{"formula": "ScBiO4", "sg": "No. 65", "case": "+1% equibiaxial strain in (010)", "xc": "hybrid DFT (HSE06)", "lattice constant a [Å]": 6.787, "lattice constant b [Å]": 6.958, "lattice constant c [Å]": 3.304, "density [g/cm³]": 6.767, "mean distance to the nearest neighbour [Å]": 2.095, "shortest distance from O to its first shell of neighbours [Å]": 2.062}
{"formula": "Li2ThBi2", "sg": "No. 164", "case": "2 GPa", "xc": "hybrid DFT (HSE06)", "lattice constant a [Å]": 4.567, "lattice constant c [Å]": 7.454, "density [g/cm³]": 8.189, "mean distance to the nearest neighbour [Å]": 2.883, "shortest distance from Li to its first shell of neighbours [Å]": 2.800, "longest distance from Li to its first shell of neighbours [Å]": 3.248}
{"formula": "ZrNbPd12Sb2", "sg": "No. 139", "xc": "DFT (r2SCAN)", "lattice constant a [Å]": 8.028, "lattice constant c [Å]": 7.923, "density [g/cm³]": 11.09, "mean distance to the nearest neighbour [Å]": 2.784}
{"formula": "C10H22Cl4Se2Sn", "sg": "No. 15", "case": "0.5 GPa", "xc": "HSE06+D3", "lattice constant a [Å]": 9.095, "lattice constant b [Å]": 11.57, "lattice constant c [Å]": 16.78, "density [g/cm³]": 2.147, "mean distance to the nearest neighbour [Å]": 1.305, "shortest distance from Cl to its first shell of neighbours [Å]": 2.398, "measured": "C10H22Cl4Se2Sn (C2/c): a = 9.186, b = 11.811, c = 17.178 Å (single crystal, 120 K, single-crystal X-ray diffraction, on the paper's own axes)"}
{"formula": "kotulskite (PdTe)", "xc": "DFT-PBEsol", "lattice constant a [Å]": 4.160, "lattice constant c [Å]": 5.611, "density [g/cm³]": 9.244, "mean distance to the nearest neighbour [Å]": 2.781, "measured": "a = 4.152, c = 5.671 Å (NiAs-type hexagonal, powder X-ray diffraction), density = 9.18 g/cm³ (kotulskite, nickeline type)"}
{"formula": "AgAlSe2", "sg": "No. 115", "xc": "hybrid DFT (HSE06)", "lattice constant a [Å]": 3.946, "lattice constant c [Å]": 6.352, "density [g/cm³]": 4.916, "mean distance to the nearest neighbour [Å]": 2.476, "shortest distance from Al to its first shell of neighbours [Å]": 2.414, "longest distance from Al to its first shell of neighbours [Å]": 2.414, "measured": "AgAlSe2 (chalcopyrite, I-42d): density = 5.07 g/cm³ (X-ray)"}
{"formula": "Ga3PAsSb", "sg": "No. 156", "case": "P3m1 atomic arrangement with 33% mixed pairs", "xc": "DFT (r2SCAN)", "lattice constant a [Å]": 4.070, "lattice constant c [Å]": 19.96, "density [g/cm³]": 5.067, "mean distance to the nearest neighbour [Å]": 2.441}
{"formula": "Rb2TiBrCl5", "sg": "No. 107", "xc": "hybrid DFT (HSE06)", "lattice constant a [Å]": 7.236, "lattice constant c [Å]": 10.27, "density [g/cm³]": 2.939, "mean distance to the nearest neighbour [Å]": 2.642, "shortest distance from Ti to its first shell of neighbours [Å]": 2.332, "longest distance from Ti to its first shell of neighbours [Å]": 2.532}
{"formula": "BaCaMnO4", "sg": "No. 107", "xc": "hybrid DFT (HSE06)", "lattice constant a [Å]": 3.797, "lattice constant c [Å]": 12.82, "density [g/cm³]": 5.327, "mean distance to the nearest neighbour [Å]": 2.072, "shortest distance from Ca to its first shell of neighbours [Å]": 2.446, "longest distance from Ca to its first shell of neighbours [Å]": 2.856}
{"formula": "Mn2FeCoN4", "sg": "No. 82", "xc": "DFT-PBEsol", "lattice constant a [Å]": 4.179, "lattice constant c [Å]": 8.465, "density [g/cm³]": 6.307, "mean distance to the nearest neighbour [Å]": 1.809}
{"formula": "NaLaZr2O6", "sg": "No. 146", "case": "under uniaxial strain of -0.75% in the [1-100] direction", "xc": "hybrid DFT (HSE06)", "lattice constant a [Å]": 5.707, "lattice constant c [Å]": 14.28, "density [g/cm³]": 5.418, "mean distance to the nearest neighbour [Å]": 2.128, "shortest distance from Zr to its first shell of neighbours [Å]": 2.043, "longest distance from Zr to its first shell of neighbours [Å]": 2.153}
{"formula": "CdGd3O", "sg": "No. 166", "case": "under uniaxial strain of -2% in the [0001] direction", "xc": "DFT-PBEsol", "lattice constant a [Å]": 6.774, "lattice constant c [Å]": 8.133, "density [g/cm³]": 9.252, "mean distance to the nearest neighbour [Å]": 2.572, "shortest distance from Cd to its first shell of neighbours [Å]": 3.343, "longest distance from Cd to its first shell of neighbours [Å]": 3.387}
{"formula": "Pt2In3", "sg": "P-3m1", "case": "-1.5% uniaxial strain along [0001]", "xc": "DFT (r2SCAN)", "lattice constant a [Å]": 4.595, "lattice constant c [Å]": 5.501, "density [g/cm³]": 12.12, "mean distance to the nearest neighbour [Å]": 2.716, "shortest distance from Pt to its first shell of neighbours [Å]": 2.695, "longest distance from Pt to its first shell of neighbours [Å]": 3.190, "measured": "unstrained Pt2In3 (D5_13, P-3m1): a = 4.53, c = 5.51 Å"}
{"formula": "Mg2LaSmCu4", "sg": "P-6m2", "xc": "DFT-PBEsol", "lattice constant a [Å]": 4.569, "lattice constant c [Å]": 8.639, "density [g/cm³]": 6.294, "mean distance to the nearest neighbour [Å]": 2.765, "shortest distance from Sm to its first shell of neighbours [Å]": 2.836, "longest distance from Sm to its first shell of neighbours [Å]": 3.362}
{"formula": "SbO2IF8", "sg": "No. 14", "xc": "r2SCAN+D3(BJ)", "remark": "doubtful", "lattice constant a [Å]": 5.522, "lattice constant b [Å]": 9.799, "lattice constant c [Å]": 12.35, "measured": "a = 5.72, b = 9.96, c = 12.56 Å (single crystal, single-crystal X-ray diffraction, on the paper's own axes)"}
{"formula": "MnPd2Ag", "sg": "No. 123", "case": "16 GPa", "xc": "DFT-PBEsol", "lattice constant a [Å]": 3.871, "lattice constant c [Å]": 3.654, "density [g/cm³]": 11.39, "mean distance to the nearest neighbour [Å]": 2.662, "mean distance from the Mn site to its 12 nearest neighbours [Å]": 2.687}
{"formula": "Mg6Rh2Pt", "sg": "No. 164", "xc": "DFT (r2SCAN)", "lattice constant a [Å]": 4.506, "lattice constant c [Å]": 8.493, "density [g/cm³]": 6.079, "mean distance to the nearest neighbour [Å]": 2.656, "shortest distance from Pt to its first shell of neighbours [Å]": 2.551, "longest distance from Pt to its first shell of neighbours [Å]": 2.718}
{"formula": "YWN3", "sg": "No. 15", "xc": "hybrid DFT (HSE06)", "lattice constant a [Å]": 11.04, "lattice constant b [Å]": 9.531, "lattice constant c [Å]": 6.246, "density [g/cm³]": 6.856, "mean distance to the nearest neighbour [Å]": 1.916, "β of the conventional cell [°]": 111.9}
{"formula": "Ge2TeSe", "sg": "No. 123", "xc": "r2SCAN+rVV10", "lattice constant a [Å]": 4.087, "lattice constant c [Å]": 5.782, "density [g/cm³]": 6.050, "mean distance to the nearest neighbour [Å]": 2.890, "shortest distance from Te to its first shell of neighbours [Å]": 2.890, "longest distance from Te to its first shell of neighbours [Å]": 2.891}
{"formula": "AgZnNbO4", "sg": "No. 82", "xc": "hybrid DFT (HSE06)", "lattice constant a [Å]": 5.224, "lattice constant c [Å]": 8.684, "density [g/cm³]": 4.626, "mean distance to the nearest neighbour [Å]": 1.938, "shortest distance from Ag to its first shell of neighbours [Å]": 2.399, "longest distance from Ag to its first shell of neighbours [Å]": 2.399}
{"formula": "CrV3P4", "sg": "No. 6", "xc": "DFT (r2SCAN)", "lattice constant a [Å]": 5.436, "lattice constant b [Å]": 3.154, "lattice constant c [Å]": 6.061, "density [g/cm³]": 5.253, "mean distance to the nearest neighbour [Å]": 2.320, "β of the conventional cell [°]": 90.27}
{"formula": "LaYO2Te", "sg": "No. 107", "case": "-0.8% equibiaxial strain in (001)", "xc": "hybrid DFT (HSE06)", "lattice constant a [Å]": 3.980, "lattice constant c [Å]": 12.90, "density [g/cm³]": 6.295, "mean distance to the nearest neighbour [Å]": 2.514, "shortest distance from Te to its first shell of neighbours [Å]": 3.483, "longest distance from Te to its first shell of neighbours [Å]": 4.399}
{"formula": "C17H15NO4", "sg": "No. 1", "xc": "r2SCAN+D3(BJ)", "lattice constant a [Å]": 6.140, "lattice constant b [Å]": 7.549, "lattice constant c [Å]": 7.909, "density [g/cm³]": 1.442, "mean distance to the nearest neighbour [Å]": 1.122, "measured": "a = 6.472, b = 7.728, c = 7.996 Å (single crystal, 293.15 K, single-crystal X-ray diffraction, on the paper's own axes)"}
{"formula": "W3Mo4", "sg": "Fmm2", "case": "-0.8% uniaxial strain along [001]", "xc": "DFT (r2SCAN)", "lattice constant a [Å]": 3.168, "lattice constant b [Å]": 4.490, "lattice constant c [Å]": 31.04, "density [g/cm³]": 14.07, "mean distance to the nearest neighbour [Å]": 2.722, "shortest distance from W to its first shell of neighbours [Å]": 2.724}